DFT results

formula, space group, system, theory, remark, result, observed
ZrSn3S8, P2/m, "sheet, 2 layers", PBE+D3(BJ), -, IP 6.59 eV, -
tetragonal Zr2Ni, I4/mcm, "(101) face, 6.0-Å-thick slab", r²SCAN, -, E_vac − EF 3.55 eV, -
ZrSeTe, P3m1, -, LDA, -, ΔEf -1.17 eV/atom, -
monoclinic GaAl4P4As, Cm, "neutral Al vacancy defect (v_Al) (site 4 of 4), 30-atom supercell", mBJ, -, total magnetic moment per cell 3 μ_B; largest local spin magnetic moment μ_spin 0.334 μ_B, -
tetragonal Zr2Al, I4/mcm, "(101) face, 16.9-Å-thick slab", LDA, doubtful: it includes the strain energy of another functional's geometry, surface energy σ 1.87 J/m², -
rhombohedral TiTaCAl, R3m, -, PET-MAD-S 1.6 (machine-learned potential), -, ΔEf -0.72 eV/atom, -
monoclinic In3NPAs, Cm, "(010) face, 8.1-Å-thick slab", r²SCAN, -, nearest-neighbor distance averaged over all atoms 2.275 angstrom; distance between the top and bottom atomic planes of the slab 6.976 angstrom; smallest interatomic separation 2.074 angstrom, -
tetragonal lanthanum aluminum oxide, I4/mcm, "Sn on the Al site (Sn_Al), site fraction 1/8", PBE, -, substitution energy E_sub 7.11 eV, -
hexagonal TiSiC2, P63mc, "(11-20) face, 8.0-Å-thick slab", PBE, -, IP 4.31 eV, -
delta-Ni2Al3, -, "(10-10) face, 10.5-Å-thick slab", PBE, -, E_vac − EF 4.60 eV, -
trigonal BGaAlSb3, P3m1, -, PBEsol, -, ΔEf 0.21 eV/atom, -
orthorhombic tungsten telluride, -, "As on the Te site (As_Te) (site 3 of 4), site fraction 1/16", r²SCAN+rVV10, -, density of electronic states g(E) within roughly 0.4 eV on either side of the Fermi level 0.258 states/eV per atom, -
monoclinic Sb4SeS5, Cm, "free-standing 2D crystal, 2 layers thick", PBE+D3(BJ), -, calculated bandgap 0.37 eV, -
trigonal In2GaSb3, P3m1, -, SevenNet-0 (machine-learned potential), -, single-crystal elastic constant C44 12.09 GPa, -
tetragonal silicon(IV) sulfide, I-42d, -, PBE+D3(BJ), doubtful: it includes the strain energy of another functional's geometry, ΔEf -0.74 eV/atom, "SiS2 (Ibam): formation enthalpy -250 kJ/mol, or -0.88 eV/atom (298 K, thermochemical tables)"
monoclinic In3GaN4, Cm, -, LDA, -, volume 14.2 Å³ per atom, -
trigonal MgZn3S2Se2, P3m1, "(11-20) face, 6.0-Å-thick slab", PBEsol+D3, doubtful: it includes the strain energy of another functional's geometry, surface energy σ 0.70 J/m², -
trigonal W3S4Se2, P3m1, "neutral interstitial Se (Se_i), 36-atom host supercell, chemical potentials taken from the elemental phases", SevenNet-l3i5+D3(BJ) (machine-learned potential), -, E_f 2.88 eV, -
Pt2Ni3, -, "(100) film, about 8 Å thick ({211} on the underlying cubic axes), with Au for the outermost Pt", LDA, -, magnetic moment per atom 0.46 μ_B/atom, -
B20 nickel monosilicide, P213, "(110) face, 9.5-Å-thick slab", LDA, -, E_vac − EF 4.92 eV, NiSi (Pnma): work function 4.84 eV (approximate value)
orthorhombic cesium strontium bromide, Pnma, "(100) face, 8.4-Å-thick slab", rSCAN, doubtful: it includes the strain energy of another functional's geometry, surface energy σ 0.23 J/m², -
monoclinic ZrHf2C2N, C2, -, LDA, -, density of electronic states g(E) within roughly 0.4 eV on either side of the Fermi level 0.201 states/eV per atom, -
BaSrPt2Sb6, C2, "neutral Pt vacancy (site 1 of 2), 30-atom cell", PBE, -, average outward displacement of the defect's nearest neighbors 0.004 angstrom; maximum displacement of a host atom from its unrelaxed position 0.186 angstrom, -
tetragonal bismuth oxytelluride, I4/mmm, "(101) face, 7.6-Å-thick slab", PBE+D3(BJ), -, IP 4.26 eV, -
FeAs2, Pnnm, -, HSE03, -, calculated maximum bandgap in the neighbourhood of the Fermi energy 1.097 eV; calculated energy separation between the highest filled and lowest empty states 1.097 eV, band gap 0.2 eV (marcasite)
Ge3Sn3N8, P-6, -, optB86b-vdW, doubtful, hole effective mass (harmonic mean over directions) 1.894 mₑ, -
rhombohedral SnSb2Te4, R-3m, "free-standing 2D crystal, 2 layers thick", HSE06, -, electron affinity (EA) 4.26 eV, -
tetragonal GeSi9, I-4m2, -, SevenNet-l3i5 (machine-learned potential), -, single-crystal elastic constant C44 54.46 GPa; ν_VRH 0.279; empirically predicted hardness HV 7.005 GPa, -
rhombohedral Ta2Nb2C3, R3m, "neutral Nb vacancy defect (v_Nb) (6-fold site), 28-atom supercell", PBE, -, density of electronic states g(E) within roughly 0.4 eV on either side of the Fermi level 0.408 states/eV per atom, -
trigonal MgAl2, P-3m1, -, LDA, -, a-axis length 2.941 angstrom; c 7.091 angstrom; density ρ 2.447 g/cm³; nearest-neighbor distance averaged over all atoms 2.853 angstrom; smallest interatomic separation 2.810 angstrom, -
rock-salt titanium mononitride, Fm-3m, -, PBE, doubtful: it includes the strain energy of another functional's geometry, ΔEf -1.74 eV/atom, "formation enthalpy -336.4 kJ/mol (cubic, 298 K)"
trigonal MgCdZnO3, P3m1, "neutral Cd vacancy defect (v_Cd), 24-atom host supercell, chemical potentials taken from the elemental phases", RPBE, doubtful: it includes the strain energy of another functional's geometry, E_f 2.78 eV, -